First-principles data

Compound  Space group  System  Theory  Remark  Total magnetic moment per atom [Bohr magnetons per atom]  measured
FeNiB2  Amm2  -  DFT-PBEsol  -  0.23  -
CrPI  -  atomically thin sheet, bilayer, one layer rotated by 180°, P directly above Cr  DFT (LDA)  -  0.64  -
PdRuFe4  Cmmm  1:1 superlattice  DFT-PBEsol  -  1.91  -
CoNiPtCu3  P3m1  1:1 superlattice  DFT-r2SCAN  -  0.42  -
MoVTeSSe2  P3m1  2:2 superlattice  DFT (LDA)  -  0.12  -
MnCuCdIn  P4mm  -  DFT-r2SCAN  -  0.90  -
LaCoNiGe2  P4/mmm  2 + 2 superlattice  DFT-PBE  doubtful  0.12  -
VAsBr  -  atomically thin sheet, bilayer, one layer rotated by 180°, As directly above V  DFT (LDA)  -  0.16  -
MnNiAs  Pmm2  -  DFT-PBE  -  0.73  -
Mn2FeCoPt2Ni2  P4mm  1:1 superlattice  r2SCAN+rVV10  -  1.82  -
FeCo3  Pmm2  -  DFT-PBE  -  1.81  -
Mn6InGaC2  R-3m  2:2 superlattice  DFT-PBEsol  -  0.83  -
MnCoAs  F-43m  -  DFT-PBE  -  1.00  -
MnFeNi2  I-4m2  -  DFT-PBEsol  not the ground state  0.54  -
NiAs-type chromium monotelluride  -  -  DFT-r2SCAN  -  1.95  saturation moment per atom = 1.25 μB
MnPtTe2  Pmma  -  DFT-PBEsol  -  0.80  -
nickel dibromide (NiBr2)  -  atomically thin sheet, 180°-twisted bilayer, Br-on-Br stacking  DFT (LDA)  -  0.67  -
Fe2Co3Ni3  P-4m2  -  DFT-PBEsol  -  1.53  -
Co4Mn2TiSb  P4/mmm  1:1 superlattice  RPBE  -  1.36  -
DyPtBi  F-43m  -  DFT (LDA)  -  1.61  -
Mn2S2TeSe  Pm  1:1 superlattice  DFT (LDA)  -  0.85  -
TiCrN2  P4/mmm  1:1 superlattice  DFT-PBEsol  -  0.59  -
MnNiSeTe  P3m1  -  AM05  -  0.81  -
MnBi2Te4  -  atomically thin sheet, bilayer, one layer rotated by 180°, Te directly above Bi  DFT (LDA)  -  0.71  -
Cr2S2Se  -  atomically thin sheet  PBE+D3(BJ)  doubtful: the cells may be in different spin or electronic states, so their differences needn't come from the stated change  1.20  -
FeB  Pnma  -  DFT-r2SCAN  -  1.04  saturation moment per atom = 0.549 μB (powder, magnetometry)
PdCoSi2  Pmmn  -  optB88-vdW  -  0.08  -
Sn2ZrRuO6  R3m  -  DFT-PBE  -  0.20  -
Mn3Fe3SnGe  P-6m2  1:1 superlattice  DFT-PBE  -  1.36  -
Fe4Co2AgAu  Pmmm  1 + 1 superlattice  DFT (LDA)  -  1.71  -
Fe2PtNi  P4/mmm  -  DFT (LDA)  -  1.58  -
V3Mn3SnPb  P-6m2  1:1 superlattice  PW91  -  0.34  -